DFT results

Q: What does G0W0 with the Bethe-Salpeter equation (from r2SCAN) give for BaS4O13 [C2/c, monoclinic]?
A: The theoretical optical energy gap from BSE on top of G0W0 is 6.39 eV, the lowest G₀W₀-BSE excitation energy at Q = 0 is 6.39 eV and the theoretical electron–hole binding energy counted in the optical gap E_opt is 2.70 eV.

Task: estimate the r2SCAN+D4 result for C2SF6 [P21/m, monoclinic].
Answer: calculated density 2.33 g/cc and ΔE vs. competing phases 550 meV per atom

Q: What does r2SCAN+rVV10 give for Cs2PdBr5 [I4/mmm, tetragonal]?
A: The average volume per atom is 36.5 Å³/atom.

Q: What does HSE06 give for Cs3Sc2Br9 [R-3m, rhombohedral]?
A: The theoretical E_gap is 4.15 eV.

Task: estimate the r2SCAN0 result for Ba3Al2O5Br2 [I4/mmm, tetragonal].
Answer: ΔHf -2.96 eV/atom

Task: estimate the r2SCAN+rVV10 result for KNp2Se6 [Immm, orthorhombic].
Answer: calculated density 6.53 g/cc, ΔE vs. competing phases -32 meV per atom, E_coh 4.40 eV/atom and density of states at the Fermi level 0.38 per eV per atom

Q: What does HSE06 give for scheelite HfGeO4?
A: The theoretical E_gap is 6.18 eV.

Task: estimate the r²SCAN result for semi-Heusler MnCuSb.
Answer: magnetization M 0.00 μ_B/atom

Q: What does r2SCAN+U give for Cd2GeO4 [Fd-3m, cubic]?
A: The average volume per atom is 12.5 Å³/atom.
When Cd2GeO4 (Pnma) is measured, the volume is 13.54 Å³/atom (diffraction).

Q: What does HSE06 give for KTl2Ag3S3 [R-3c, rhombohedral]?
A: The theoretical E_gap is 1.33 eV.

Task: estimate the PBE result for Sb2O3 [Ama2, orthorhombic].
Answer: ΔHf -1.28 eV/atom
Experimentally, Sb2O3 (phase not stated) has a formation enthalpy of -705.48 kJ/mol, or -1.4624 eV/atom (298 K).

Q: What does r²SCAN give for Rb3SiF7 [P4/mbm, tetragonal]?
A: The average volume per atom is 16.4 Å³/atom.
As measured, it has a volume of 16.77 Å³/atom (diffraction).

Task: estimate the PBEsol+DMFT at 600 K with a fixed double counting, paramagnetic result for MnBe5 [F-43m] (double counting: fixed, kelvin: 600).
Answer: energy gap from paramagnetic DMFT 0.0 eV, long-lived local magnetic moment (DMFT) 2.2 μ_B and DMFT instantaneous local magnetic moment 2.64 μ_B

Q: What does PBE give for La2Sc2Pd9Al6 [R-3m, rhombohedral]?
A: The magnetization M is 0.00 μ_B/atom.

Task: estimate the PBE result for La3RuC4 [Immm, orthorhombic].
Answer: ΔHf -0.10 eV/atom

Q: What does r²SCAN give for ZrRuB [P-62m, hexagonal]?
A: The theoretical E_gap is 0.00 eV.

Q: What does r²SCAN give for BiXeBr3 [I4132, cubic]?
A: The ΔHf is -0.68 eV/atom.

Task: estimate the r²SCAN result for Cs3AuS2 [R-3c, rhombohedral].
Answer: average volume per atom 40.6 Å³/atom

Task: estimate the r²SCAN result for LiRuWO6 [P-31c].
Answer: average volume per atom 10.2 Å³/atom

Q: What does r²SCAN give for Ag2CaO2 [I41/amd, tetragonal]?
A: The calculated density is 6.23 g/cc, the ΔE vs. competing phases is 124 meV per atom and the E_coh is 3.97 eV/atom.

Q: What does r2SCAN+rVV10 give for Cs2CdSnPo4 [I-42m]?
A: The theoretical E_gap is 0.78 eV.

Q: What does r2SCAN+rVV10 give for Cs2Sn4Se9 [C2]?
A: The calculated density is 4.90 g/cc, the ΔE vs. competing phases is 44 meV per atom and the E_coh is 3.32 eV/atom.

Q: What does r²SCAN give for AlV2O4 [Fd-3m, cubic]?
A: The highest magnetic moment on any atom is 1.77 μ_B and the unsigned degree of spin polarisation at EF is 0.0 %.

Q: What does r2SCAN+U give for KCr9V6O20 [P-1, triclinic]?
A: The ΔHf is -2.20 eV/atom.

Task: estimate the r²SCAN result for BaAgF4 [I4/mcm, tetragonal].
Answer: calculated density 5.03 g/cc, ΔE vs. competing phases -9 meV per atom and E_coh 4.17 eV/atom

Task: estimate the HSE06 result for LaLuO3 [C2/m, monoclinic].
Answer: theoretical minimum direct band gap 5.47 eV and calculated density 8.30 g/cc
Experiment gives LaLuO3 (Pnma) an optical gap of 5.6 eV (at an unstated temperature, on a single crystal).

Q: What does PBE give for TiNbRu2 [Fm-3m, cubic]?
A: The magnetization M is 0.00 μ_B/atom.

Task: estimate the PBE result for TiNbVSn [Pmmm, orthorhombic].
Answer: magnetization M 0.00 μ_B/atom

Q: What does r²SCAN give for ZrPdAl [P-62c, hexagonal]?
A: The magnetization M is 0.00 μ_B/atom.

Q: What does HSE06 give for ordered Mg1.5Zn1.5N2 [I213, cubic]?
A: The theoretical E_gap is 1.86 eV.

Q: What does r²SCAN give for SrFe2O4 [P-31m]?
A: The average volume per atom is 14.4 Å³/atom.
Measurements on SrFe2O4 (P21/c) find a volume of 14.32 Å³/atom (diffraction).

Task: estimate the r2SCAN+rVV10 result for Eu2CuAlSn2 [P3m1, trigonal].
Answer: highest magnetic moment on any atom 6.81 μ_B, magnetization 1.12 T, unsigned degree of spin polarisation at EF 73 % and E(lowest non-FM order) − E(FM) 7 meV per magnetic atom